ReSSe in R3m, #160; optB88-vdW; C13: 31.56 GPa; C33: 53.55 GPa; C44: 13.61 GPa; Poisson's ratio (Voigt–Reuss–Hill average): 0.302
Li2CoNiO4 in C2/m; PBEsol; mean atomic volume: 8.1 Å^3/atom
Sn₃SiO₈ in R-3, #148, biaxially strained by +1.6% in the (0001) plane; PBEsol; mean atomic volume: 10.4 Å^3/atom
Ge₅Si₇ in Pmm2, #25; PET-OMAD-S (machine-learned potential); formation energy from the elements: 0.01 eV per atom
Li₂ZnZrH₈ in P-1, #2, at 5 GPa; PBEsol; calculated lowest direct band-gap energy E_dir: 1.935 eV
calcium metatantalate in P4₂/mnm, #136; PBE; hole conductivity effective mass (directional harmonic mean): 2.466 mₑ
8H-SiC in P63mc, -0.8% biaxial strain in the (0001) plane; GFN1-xTB (tight binding); hole conductivity effective mass (directional harmonic mean): 1.019 mₑ; strain energy: 2.248 meV atom⁻¹; average in-plane stress (tensile positive): -4.044 GPa; vs observed: unstrained SiC (phase not stated): hole mass = 1 m_e
Sn₄S₂SeTe in Pmmm, #47; r2SCAN; ρ: 5.670 g/cc; mean NN distance: 2.978 Å; unit cell dimension a: 4.253 Å; b lattice parameter: 6.036 Å; length of lattice vector c: 8.505 Å; average distance from the Sn site to its 6 nearest neighbors: 3.011 Å
MgGa₂GeN₄ in Pmm2, #25, biaxially strained by +2% in the (001) plane, cell otherwise fixed; PBEsol; strain energy: 9.964 meV atom⁻¹; average in-plane stress (tensile positive): 6.776 GPa
lithium niobate-type zinc metagermanate; SevenNet-l3i5 (machine-learned potential); formation energy from the elements: -1.48 eV per atom
LaYGa2S6 in P4/mmm; PBEsol; formation energy from the elements: -1.00 eV per atom
rock-salt vanadium nitride; GFN1-xTB (tight binding); isotropic aggregate V_P: 5.837 km s⁻¹; transverse elastic wave velocity in the polycrystal: 2.604 km s⁻¹; elastic Debye temperature θ_D: 432.6 K; vs observed: Debye temperature = 420 K (B1, calorimetric, computed per mole of metal atoms only, low-temperature specific heat)
ZrGeO4 in I41/a, -1.2% biaxial strain in the (110) plane; PBEsol; strain energy: 3.208 meV atom⁻¹; average in-plane stress (tensile positive): -3.981 GPa
strontium aluminum tantalate in P4/mmm, #123, using the Sr₂ScTaO₆ cell parameters; PBEsol (remark: doubtful); hole conductivity effective mass (directional harmonic mean): 1.381 mₑ
HgCd₂S₂Se in P3m1, #156, biaxially strained by -2.4% in the (0001) plane; PBE+D3; calculated VBM–CBM gap: 0.20 eV
GeSb₂Se₄ in R3m, #160; rVV10; mean atomic volume: 27.2 Å^3/atom
CSi3 in P3m1; PBE (remark: without LO-TO splitting); ω_max(Γ): 697 cm⁻¹
MnCdC₂O₆ in R-3, #148; HSE03; calculated VBM–CBM gap: 3.97 eV
orthorhombic MgGeN2 in Pna21; r²SCAN+D3(BJ); hole conductivity effective mass (directional harmonic mean): 0.599 mₑ
Fe₅Co₄Pd in P4/mmm, #123; SevenNet-0 (machine-learned potential) (remark: doubtful: it relaxed to a cell whose proportions differ from the given one's by over 8%); formation energy from the elements: -0.05 eV per atom
PtNi₅Ge₂Si₄ in Pm, #6, biaxially strained by +3% in the (010) plane, cell otherwise fixed; MACE-MPA-0 (machine-learned potential); strain energy: 24.35 meV atom⁻¹; average in-plane stress (tensile positive): 9.216 GPa
Zr₂NbWC₄ in C2/m, #12, +2.4% strain along the [100] axis, no transverse cell relaxation; PET-OMat-S (machine-learned potential); strain energy: 9.827 meV atom⁻¹; uniaxial stress σ (positive in tension): 10.95 GPa
Hf₂SnPtS₈ in P2/m, #10, -0.8% [100] uniaxial strain; HSE06@PBE; calculated VBM–CBM gap: 1.50 eV
As, sheet; PBE+D4; electron affinity (EA): 3.82 eV
KLaHfTiO₆ in F-43m, #216, at 3 GPa; PBEsol (remark: doubtful); hole conductivity effective mass (directional harmonic mean): 1.264 mₑ
Pd₃GaBiS₂ in R-3m, #166; SevenNet-l3i5 (machine-learned potential); C44: 25.31 GPa
D022 niobium trialuminide; vdW-DF-cx; formation energy from the elements: -0.41 eV per atom
InGaAlP₃ in Imm2, #44, using the InGaAlAs₃ cell parameters; PET-OMat-S (machine-learned potential); G_Hill: 36.81 GPa; Hill-averaged Young's modulus: 83.81 GPa; Poisson's ratio (Voigt–Reuss–Hill average): 0.139; isotropic aggregate V_P: 5.157 km s⁻¹; transverse elastic wave velocity in the polycrystal: 3.341 km s⁻¹; elastic Debye temperature θ_D: 370.5 K
2H-silver aluminate, biaxially strained by +0.5% in the (0001) plane; PBEsol; minimum optical phonon frequency ω_min at the Γ point (imaginary modes negative): 48.52 cm⁻¹; mean clamped-ion dielectric constant: 5.917; long-wavelength refractive index n_∞ averaged over polarisation directions: 2.433; Δn (n_e − n_o): -0.171
rock-salt ScN in Fm-3m; MS2; mean atomic volume: 11.4 Å^3/atom; vs observed: volume = 10.94 Å³/atom (diffraction)
Cd₂ZnTe₃ in P3m1, #156; bond-order (force field); mean atomic volume: 31.8 Å^3/atom
rock-salt titanium nitride, biaxially strained by -1.5% in the (110) plane; MEAM (force field); strain energy: 9.180 meV atom⁻¹; average in-plane stress (tensile positive): -10.55 GPa